Calculated properties

formula  space group  system  experiment  method  remark  result
Cd3 Cl4 F2  I4/mmm  -  -  DFT-r2SCAN  -  mean atomic volume 27 Å³ per atom
strontium cadmium zinc arsenide (SrCdZnAs<sub>2</sub>)  P3m1  (11-20) face, t<sub>film</sub> = 4.3 Å  -  HSE06@PBE  -  E<sub>vac</sub> − E<sub>VBM</sub> 4.7 eV
Si9C8N  Cm  middle pair  -  DFT-PBE  doubtful: it includes the strain energy of another functional's geometry  pair interaction energy E<sub>int</sub> (negative values indicate attraction) 0.086 eV
AlIn3PAs2Sb  Amm2  -  -  PET-OMat-S (machine-learned potential)  -  formation enthalpy 0.0 eV per atom
ordered Mg<sub>0.2</sub>Cd<sub>0.8</sub>Se  Cm  point defect V<sub>Se</sub><sup>0</sup> (site 3 of 5), supercell of 30 atoms  -  DFT-PBE  -  average outward displacement of the defect's nearest neighbors -0.320 Å; maximum host-atom displacement Δr<sub>max</sub> 0.679 Å
titanium tantalum germanide (TiTaGe<sub>2</sub>)  Amm2  -  -  DFT-PBEsol  -  density of states within about 0.2 eV of the Fermi energy 0.476 states/eV per atom; average band velocity magnitude at E<sub>F</sub> 5.795 10⁵ m/s; G<sub>H</sub> 48.19 GPa; Hill-averaged Young's modulus 131.1 GPa; ν (Hill average) 0.360; polycrystalline longitudinal elastic wave velocity v<sub>l</sub> 4.787 km s⁻¹
YTaO4  P21/c  (001) surface, 11.3 Å film  -  DFT-PBE  -  conduction band minimum below the vacuum level 2.3 eV
Ta2NbN3  Ima2  -  -  MACE-MPA-0 (machine-learned potential)  -  formation enthalpy -1.0 eV per atom
intermetallic YTi<sub>2</sub>Ga<sub>4</sub>(101)  I4/mmm  t<sub>film</sub> = 8.3 Å  -  DFT (LDA)  -  mean nearest-neighbor separation 2.608 Å; distance between the top and bottom atomic planes of the slab 6.461 Å; shortest interatomic distance 2.483 Å
Co1 Ge1 Ni1 Si3(11-20)  R3m  t<sub>film</sub> = 5.7 Å  -  DFT-r2SCAN  -  mean nearest-neighbor separation 2.317 Å; distance between the top and bottom atomic planes of the slab 4.129 Å; shortest interatomic distance 2.291 Å
As1 Bi1 Ga2(11-20)  R3m  t<sub>film</sub> = 10.5 Å  -  DFT (LDA)  -  conduction band minimum below the vacuum level 4.3 eV
bismuth oxyselenide(101)  I4/mmm  t<sub>film</sub> = 3.7 Å  -  DFT-PBEsol  -  surface energy γ 0.4 J/m^2
CdZnSe2  P3m1  (11-20) surface, 8.1 Å film  -  PW91+U  doubtful: it includes the strain energy of another functional's geometry  surface energy γ 0.2 J/m^2
β-Ge3N4  P63/m  (0001) surface, 4.6 Å film  -  DFT-PBE  -  E<sub>vac</sub> − E<sub>VBM</sub> 6.1 eV
As1 S1 Se2 Tl3  Cm  -  -  DFT-r2SCAN  -  hole conductivity effective mass (directional harmonic mean) 0.444 m_0; Tl<sub>3</sub>AsSe<sub>3</sub>–Tl<sub>3</sub>AsS<sub>3</sub> mixing energy (R3m endmembers as reference) 1.817 meV/atom
NaSbTe2  P3m1  (11-20) surface, 15.6 Å film  bulk NaSbTe2 (alloy, Fm-3m): band gap 0.47 eV  HSE06@PBE  doubtful: the cells may differ in a second way, such as a distortion that only some of them made, so their differences needn't come from the stated change  computed energy band gap 1.4 eV
InGaSe2  P4/mmm  (110) surface, 8.5 Å film  -  PBEsol+D3(BJ)  -  density of states within about 0.2 eV of the Fermi energy 0.422 states/eV per atom
CuAu-ordered Ga2SbAs  P-4m2  -  -  DFT-PBEsol  -  bulk modulus B<sub>0</sub> 60 GPa
W3S4Se2  Cm  sheet, 1 layer  -  optB88-vdW  -  cleavage energy 0.5 J/m^2
tin bismuth telluride (SnBi<sub>2</sub>Te<sub>4</sub>)  -  point defect I<sub>Te</sub> (6-fold site) in a sheet, 6.25% I doping  -  DFT-r2SCAN  -  E<sub>vac</sub> − E<sub>F</sub> 4.0 eV
diamond-cubic germanium(001)  -  8.5 Å film with H-terminated surfaces  -  PBE0@PBE  -  computed smallest direct gap 2.709 eV
intermetallic WMo<sub>2</sub>(110)  I4/mmm  t<sub>film</sub> = 4.4 Å  -  optB88-vdW  -  density of states within about 0.2 eV of the Fermi energy 0.963 states/eV per atom
HfVS4  P2/m  sheet, 2 layers  -  r2SCAN+rVV10  -  E<sub>vac</sub> − E<sub>F</sub> 6.2 eV
ordered Sc<sub>0.6</sub>Ga<sub>0.4</sub>N  C2/m  -  -  DFT-PBEsol  -  formation enthalpy -1.3 eV per atom
ordered W<sub>0.5</sub>Mo<sub>0.5</sub>Al<sub>5</sub>  P312  point defect V<sub>Al</sub><sup>0</sup> (site 2 of 5), supercell of 36 atoms  -  DFT-PBE  -  average outward displacement of the defect's nearest neighbors -0.036 Å; maximum host-atom displacement Δr<sub>max</sub> 0.131 Å
Ag1 Bi1 Cl1 P1  R3m  sheet, layer number N = 1  -  r2SCAN+D3(BJ)  -  mean nearest-neighbor separation 2.623 Å; height difference Δz between the highest and lowest atoms 4.499 Å; a-axis length 3.844 Å
Ta3NbS8  C2/m  -  -  optB88-vdW  -  density of states within about 0.4 eV of the Fermi energy 0.456 states/eV per atom
titanium telluride (Ti<sub>5</sub>Te<sub>4</sub>)  I4/m  point defect V<sub>Ti</sub><sup>0</sup> (12-fold site), supercell of 27 atoms  -  DFT-PBEsol  -  average outward displacement of the defect's nearest neighbors -0.034 Å; maximum host-atom displacement Δr<sub>max</sub> 0.111 Å
indium gallium aluminum oxide (InGa<sub>2</sub>AlO<sub>6</sub>)  R3  point defect In<sub>Al</sub><sup>0</sup>, 40-atom supercell, referenced to the pure elements  -  TPSS  doubtful: it includes the strain energy of another functional's geometry  formation enthalpy 4.6 eV
ZrSnSe4  -  sheet  -  DFT (LDA)  -  E<sub>vac</sub> − E<sub>F</sub> 6.0 eV
Al2InGaP4  Pm  -  -  PET-MAD-S 1.6 (machine-learned potential)  -  isotropic aggregate V<sub>S</sub> 3.489 km s⁻¹; Debye temperature from elastic wave velocities 414.3 K
HgZnTe2  P3m1  -  -  Stillinger-Weber (force field)  -  mean atomic volume 31 Å³ per atom